First-principles data

According to HSE06 hybrid DFT, Pb4Cd2Se5Te (P-3m1) has a softest optical mode frequency at q = 0 (negative if unstable) of 24.26 cm-1.
According to PET-OMat-S (machine-learned potential), MnGe (manganese monogermanide) (Pm-3m) has a cell volume per atom of 13 Å^3/atom.
At the LAK level, NiIrCu6 (P4/mmm) shows a calculated band-gap energy of 0.0 eV.
According to vdW-DF-cx, Mg2ZnHgTe4 (Pmm2) (remark: doubtful: it includes the strain energy of another functional's geometry) has an E − E(Pm ordering) of 2.993 meV per atom.
At the MS-PBEl level, Mg5Zr3 (I4/mmm) ((001) in-plane biaxial strain of -4.5%) shows a density of states within about 0.2 eV of the Fermi energy of 0.875 states/eV per atom, a total energy per atom referenced to zero strain of 19.82 meV per atom and a mean biaxial stress (tension positive) of -3.930 GPa.
At the HISS level, AuNi4Cu4In3 (P3m1) (under 3 GPa) shows a cell volume per atom of 14 Å^3/atom.
According to DFT (PBEsol), α-TiPd (uniaxial ε_[100] = -3.6%, ε⊥ = 0) has a density of states within about 0.2 eV of the Fermi energy of 1.176 states/eV per atom, an average Fermi velocity of 2.880 10⁵ m/s, a total energy per atom referenced to zero strain of 17.58 meV per atom and a uniaxial stress (+ tensile, − compressive) of -10.98 GPa.
According to r2SCAN+D3(BJ), PtTe (R-3m) has a cell volume per atom of 23 Å^3/atom. In the lab, it shows a volume of 22.65 Å³/atom (diffraction).
According to r2SCAN meta-GGA, Hf2Si3C2Ge3 (R3m) has a cell volume per atom of 18 Å^3/atom.
At the r2SCAN meta-GGA level, La4BiAs2Te (P-1) shows a cell volume per atom of 33 Å^3/atom.
At the r2SCAN+D3(BJ) level, beta-oxygen (O) shows a density of 1.529 g/cc and an average nearest-neighbor distance of 1.205 Å. Measurements on O (R-3m) find a density of 1.495 g/cm³ (β, crystallographic).
At the PET-OMat-S (machine-learned potential) level, Hf2Ni4ZnGa (P-31m) shows a B0 of 158 GPa.
According to HSE12, Ba3La3YO9 (R3) has a calculated band-gap energy of 4.9 eV.
At the DFT (PBEsol) level, Li2MnZrSe4 (P2/m) (nonmagnetic calculation) shows a cell volume per atom of 18 Å^3/atom.
At the revTPSS level, Pb4SnSe2Te3 (R3m) (remark: doubtful: it includes the strain energy of another functional's geometry) shows an E_f of -0.4 eV per atom.
At the r2SCAN meta-GGA level, Ni2In (Cmcm) (+1.5% axial strain in the [100] direction) shows a calculated band-gap energy of 0.0 eV.